First-principles data

Crystal & Symmetry & System & Theory & Result & lab value \\
\hline
Au2CdI4 & I-42m & - & PET-OMat-S (machine-learned potential) & heat of formation -0.3 eV/atom & - \\
cubic RuBa₂H₆ & Fm-3m & - & hybrid DFT (HSE06) & average volume per atom 14 Å³ per atom & - \\
MgAg2SnSe4 & I-4 & - & DFT (r2SCAN) & heat of formation -0.6 eV/atom & - \\
monoclinic In₂CaS₃O & Cm & - & DFT (r2SCAN) & low-frequency dielectric constant 15 & - \\
monoclinic TaTi & P2₁/m & - & WC & DOS within ~0.2 eV of EF 1.454 states/eV per atom; average vF 2.728 10⁵ m/s; free-carrier plasma energy averaged over all directions 5.026 eV; ρ0λ averaged over transport directions 7.105 10⁻¹⁶ Ω m² & - \\
GaB3Sb2As2 & Cm & -1% uniaxial strain along [010] & PET-OMAD-S (machine-learned potential) & average volume per atom 18 Å³ per atom & - \\
cubic TaAlPb₂O₆ & Fm-3m & - & vdW-DF2 & average volume per atom 13 Å³ per atom & - \\
MgCd3Zn2Se6 & P3m1 & - & DFT (r2SCAN) & electron effective mass 0.13 m0 & - \\
CsRbLi3Br5 & Cm & - & DFT (PBEsol) & frequency of the lowest Γ-point optical mode (negative values denote imaginary frequencies) 35.70 1/cm; average high-frequency dielectric constant 2.975; n_avg (long-wavelength limit, mean over directions) 1.725 & - \\
Zr₂CS MAX phase & - & +1.5% biaxial strain in the (10-10) plane & AM05 & calculated band gap 0.0 eV & unstrained Zr2CS (211 MAX phase, hexagonal, P63/mmc): band gap 0 eV (metallic, no gap) \\
In4NP2As & P3m1 & - & DFT (r2SCAN) & heat of formation -0.2 eV/atom & - \\
TaTiCo4Al4 & Cmmm & - & rev-vdW-DF2 & magnetic moment 0.5 Bohr magnetons per atom & - \\